Compound, Space group, System, experiment, Theory, Average volume per atom [Å3/atom]
Nb₂Cr₂Zn₂O₉, "P1, No. 1", -, -, PBE+U, 11.9
B2 RhFe, "Pm-3m, No. 221", -, volume = 13.41 Å³/atom (diffraction), optB88-vdW, 13.5
AlGa₂P₃, "Cm, No. 8", -, -, MACE-MPA-0 (machine-learned potential), 21.0
Co, "Fm-3m, No. 225", ferromagnetic (111) sheets with alternating magnetization, "Co (Fm-3m): volume = 11.13 Å³/atom (291 K, diffraction)", PW91, 10.3
ZnHg₃CdMgTe₆, "P1, No. 1", +3.6% axial strain in the [010] direction, -, PET-OMAD-S (machine-learned potential), 33.5
GaBPSb, P3m1, -0.8% biaxial strain in the (10-10) plane, -, PET-MAD-S 1.6 (machine-learned potential), 18.9
HfZr3O8, R-3m, -, -, DFT (PBEsol), 10.8
famatinite AlGa₃As₄, -, +1.5% (100) biaxial strain, -, PET-OMat-S (machine-learned potential), 24.1
Ga₂NP, "P3m1, No. 156", -1.2% (0001) biaxial strain, -, DFT (PBEsol), 15.2
W2MoN3, Amm2, +1.5% biaxial strain in the (010) plane, -, DFT (PBE), 10.5
In₃Se₂S, "Cm, No. 8", -, -, PBE+D3(BJ), 28.4
TlLiCl₃, "Fm-3m, No. 225", -, -, MACE-MPA-0 (machine-learned potential), 33.9
Sn₂InAu₉, "P2, No. 3", -, -, r2SCAN meta-GGA, 18.9
CuS, "P4₂/mmc, No. 131", -0.8% axial strain in the [100] direction, unstrained CuS (P63/mmc): volume = 17.04 Å³/atom (diffraction), MACE-MPA-0 (machine-learned potential), 17.9
Zr₃Si₃N₈, "C2, No. 5", -, -, PET-OMAD-S+D3(BJ) (machine-learned potential), 11.5
BaS₂, "Cmmm, No. 65", -, BaS2 (C2/c): volume = 29.04 Å³/atom (diffraction), r²SCAN+D3(BJ), 29.0
MnCuO₂, "P-1, No. 2", -, MnCuO2 (C2/m): volume = 11.38 Å³/atom (diffraction), SevenNet-0 (machine-learned potential), 12.2
SnSrTi2O6, Amm2, -, -, DFT (PBEsol), 12.1
WCl₂Br₂, "Cm, No. 8", pressure: 3 GPa, -, PET-MAD-S 1.6+D3(BJ) (machine-learned potential), 22.6
B₃AlN₄, "P3m1, No. 156", -, -, DFT-LDA, 6.8
luzonite-type GaIn₃As₄, "P-43m, No. 215", -, -, DFT (PBEsol), 26.8
KYTi2O6, P4/mmm, at 3 GPa, -, DFT (PBE), 11.6
SnBi2Te4, I-4m2, -1% uniaxial strain along [001], -, DFT (PBE), 35.6
Ti₂CaBaO₆, "Fm-3m, No. 225", -, -, rigid-ion Morse (force field), 12.2